Formula  Space group  Case  expt.  Method  Calculated bandgap [eV]
RhNb  -  (001)-oriented film, about 11 Å thick, with vanadium in place of the outermost niobium  -  HSE06  0.00
GaCd$_{2}$CuS$_{4}$  Cm  (010) facet, film 7.8 angstroms in thickness  -  r2SCAN  1.31
AuW  Pm-3m  (110) facet, film 18.1 angstroms in thickness  -  LDA  0.00
InHg$_{2}$CuSe$_{4}$  Cm  (010) facet, film 4.2 angstroms in thickness  -  PBEsol  1.22
ordered Mg$_{0.25}$Zn$_{0.75}$O  -  (100)-oriented film, about 11 Å thick, with tin in place of the outermost zinc  -  HSE12  2.60
HgAs$_{2}$  P-3m1  -  -  r2SCAN  0.00
FeBaP  P4/nmm  (100) facet, film 9.5 angstroms in thickness  -  HSE06  0.00
NiYSiN  -  (100)-oriented film, around 7 Å in thickness, indices relative to the ordered structure's axes, outermost Ni exchanged for Fe  -  HSE06  0.00
Ru$_{2}$YbSi$_{2}$  -  (100)-oriented film, approximately 8 Å thick  -  HSE06  0.00
AgLaOSe  P4/nmm  (100) facet, film 4.1 angstroms in thickness  -  r2SCAN  1.50
Sn$_{4}$AuPt$_{2}$  R-3m  (0001) facet, film 9.2 angstroms in thickness  -  HSE06  0.00
MoZrN  P4/nmm  (101) facet, film 11.8 angstroms in thickness  -  PBEsol  0.00
BaKSb  P6$_{3}$/mmc  -  -  r2SCAN  0.69
wolframite-type gallium tantalate  -  (001) facet, film 5.0 angstroms in thickness  bulk GaTaO4 (P2/c): band gap 4.61 eV (powder, diffuse reflectance)  LDA  2.72
ZnPd$_{6}$Nb  P4/mmm  -  -  HSE06  0.00
Y2LuScO6  P-6m2  (11-20) surface, 5.4 Å film  -  HSEsol+SOC  3.84